{"formula": "GaInAsSb", "sg": "R3m", "xc": "PET-OMAD-S (machine-learned potential)", "shear modulus (Hill average) [GPa]": 25.14, "Young's modulus (Hill average) [GPa]": 64.70, "elastic constant C11 [GPa]": 90.45, "elastic constant C12 [GPa]": 33.61, "elastic constant C13 [GPa]": 27.57, "elastic constant C33 [GPa]": 96.63}
{"formula": "VTaWC3", "sg": "P3m1", "xc": "SevenNet-l3i5 (machine-learned potential)", "shear modulus (Hill average) [GPa]": 114.1, "Young's modulus (Hill average) [GPa]": 303.9, "elastic constant C11 [GPa]": 450.1, "elastic constant C12 [GPa]": 219.9, "elastic constant C13 [GPa]": 242.4, "elastic constant C33 [GPa]": 395.4}
{"formula": "ZnCd2Se3", "sg": "I-4m2", "xc": "DFT-r2SCAN", "shear modulus (Hill average) [GPa]": 19.04, "Young's modulus (Hill average) [GPa]": 51.29, "elastic constant C11 [GPa]": 86.52, "elastic constant C12 [GPa]": 31.12, "elastic constant C13 [GPa]": 48.59}
{"formula": "ZnGeTe2", "sg": "R-3m", "xc": "PET-MAD-S 1.6 (machine-learned potential)", "shear modulus (Hill average) [GPa]": 31.27, "Young's modulus (Hill average) [GPa]": 78.31, "elastic constant C11 [GPa]": 94.55, "elastic constant C12 [GPa]": 32.74, "elastic constant C13 [GPa]": 31.66, "elastic constant C33 [GPa]": 92.54}
{"formula": "layered lithium cobalt oxide", "sg": "R-3m", "xc": "DFT-r2SCAN", "shear modulus (Hill average) [GPa]": 102.3, "Young's modulus (Hill average) [GPa]": 254.2, "elastic constant C11 [GPa]": 400.5, "elastic constant C12 [GPa]": 109.2, "elastic constant C13 [GPa]": 68.11, "measured": "shear modulus = 80 GPa (pulse-echo ultrasound), Young's modulus = 198 GPa (pulse-echo ultrasound)"}
{"formula": "TaHfC", "sg": "P3m1", "xc": "MACE-MPA-0 (machine-learned potential)", "shear modulus (Hill average) [GPa]": 75.30, "Young's modulus (Hill average) [GPa]": 198.2, "elastic constant C11 [GPa]": 359.4, "elastic constant C12 [GPa]": 121.5, "elastic constant C13 [GPa]": 87.99, "elastic constant C33 [GPa]": 311.7}
{"formula": "zinc-blende InSb", "sg": "F-43m", "xc": "DFT-PBE", "shear modulus (Hill average) [GPa]": 19.37, "Young's modulus (Hill average) [GPa]": 49.52, "elastic constant C11 [GPa]": 54.34, "elastic constant C12 [GPa]": 28.61, "elastic constant C44 [GPa]": 25.49, "Poisson's ratio (Hill average)": 0.278, "measured": "shear modulus = 22.1 GPa (isotropic average of measured elastic constants), Young's modulus = 61.9 GPa (zincblende, isotropic polycrystal average), C11 = 67.2 GPa (ZnS type, single crystal, adiabatic), C12 = 36.6 GPa (single crystal), C44 = 30.2 GPa (ZnS type, single crystal, adiabatic), Poisson's ratio = 0.27 (sphalerite)"}
{"formula": "FePO3", "sg": "R3m", "xc": "PET-OMat-S (machine-learned potential)", "shear modulus (Hill average) [GPa]": 18.75, "Young's modulus (Hill average) [GPa]": 52.28, "elastic constant C11 [GPa]": 173.1, "elastic constant C12 [GPa]": 105.9, "elastic constant C13 [GPa]": 44.84, "elastic constant C33 [GPa]": 85.29}